tetragonal Ti2ZrGeO8 in #121, in the unit cell of Hf2ZrGeO8 by DFT (PBEsol) => calculated bandgap 2.36 eV
monoclinic C2HgN2O2 in #12 by HSE06+D3 => calculated bandgap 3.63 eV
trigonal HfPtVS6 in #163 by PBEsol+DMFT => calculated bandgap 0.00 eV
tetragonal CsCd4Bi3 in #123, -1.2% [110] uniaxial strain by r2SCAN meta-GGA => calculated bandgap 0.00 eV
TiV4Cr in F-43m by HSE06 hybrid DFT => calculated bandgap 0.00 eV
orthorhombic Sn4S3Se in #38, external pressure of 1.5 GPa by HSE06 hybrid DFT => calculated bandgap 0.44 eV; vs lab value: SnS0.75Se0.25 (alloy, orthorhombic, Pnma): smallest direct gap 1.2 eV (film, UV-Vis transmission)
monoclinic CdGeI4 in #12, external pressure of 2 GPa by HSE06 hybrid DFT => calculated bandgap 2.51 eV
trigonal Sn2Pb2SSe3 in #156 by DFT-LDA => calculated bandgap 0.86 eV
tetragonal Ti5Ru4Al in #123 by WC => calculated bandgap 0.00 eV
V2MoSe4Te2 in P3m1, on the lattice of Ta2MoSe4Te2 by HSE06 hybrid DFT => calculated bandgap 0.00 eV
monoclinic C5H5BO4 in #14 by evGW0@r2SCAN => calculated bandgap 5.65 eV
monoclinic Ru3Ni2Al5 in #10, under biaxial strain of +0.75% in the (001) plane by r2SCAN meta-GGA => calculated bandgap 0.00 eV
rhombohedral Li2CaAg2As2 in #166, +1.5% [0001] uniaxial strain, lateral dimensions fixed by r2SCAN meta-GGA => calculated bandgap 0.00 eV
Ba6NiAu in P-31c by HSE06 hybrid DFT => calculated bandgap 0.00 eV
triclinic C6H8O4 in #1, external pressure of 4 GPa by r2SCAN+rVV10 => calculated bandgap 3.37 eV
Y2FeCoGe4 in C2, +1.5% biaxial strain in the (001) plane by HISS => calculated bandgap 0.00 eV
tetragonal Ti3Mo4 in #139 by DFT-LDA => calculated bandgap 0.00 eV
triclinic C9H7N5 in #2, external pressure of 1.5 GPa by GW (G₀W₀@r2SCAN) => calculated bandgap 6.05 eV
tetragonal K2HgSiTe4 in #121, +0.75% [001] uniaxial strain by r2SCAN meta-GGA => calculated bandgap 1.08 eV
rhombohedral Ru3Ir2Ni2 in #166 by N12 => calculated bandgap 0.00 eV
orthorhombic TaCr5 in #65 by mBEEF => calculated bandgap 0.00 eV
CaMn2O5 in Pmmn, +3% uniaxial strain along [001] by rMGGAC => calculated bandgap 1.02 eV
rhombohedral LiNbN2 in #166 by HSE06 hybrid DFT => calculated bandgap 1.97 eV
monoclinic Mg2CuF8 in #12 by DFT (PBEsol) (remark: doubtful: the gap is so narrow that the bands may be crossed or inverted) => calculated bandgap 0.03 eV
tetragonal InGaAsSb in #123 by HSE12 => calculated bandgap 0.00 eV
monoclinic Cd3Zn2Te5 in #8, (100) in-plane biaxial strain of +1.6%, no out-of-plane cell relaxation by r2SCAN meta-GGA => calculated bandgap 1.19 eV; vs lab value: Zn0.40Cd0.60Te (alloy, F-43m): band gap 1.84 eV (film, 4.5 K, exciton photoluminescence plus binding energy)
Ni7Mg in Fm-3m, +0.5% biaxial strain in the (001) plane by r2SCAN meta-GGA => calculated bandgap 0.00 eV
monoclinic YAlCl6 in #5, under biaxial strain of -1% in the (001) plane by HSE06+D3 => calculated bandgap 6.01 eV
hexagonal Hf2ZrCr3N6 in #189 by DFT (PBEsol) => calculated bandgap 0.00 eV
tetragonal FeIr3Ga2 in #123 by PBEsol+DMFT => calculated bandgap 0.00 eV
Ba3V2O8 in R-3m, +1% uniaxial strain along [1-100] by HSE06 hybrid DFT => calculated bandgap 5.32 eV; vs lab value: unstrained Ba3V2O8 (R-3m): optical gap 3.57 eV (powder, diffuse reflectance edge)
trigonal Sc6AsN5 in #157 by HSE06 hybrid DFT => calculated bandgap 2.76 eV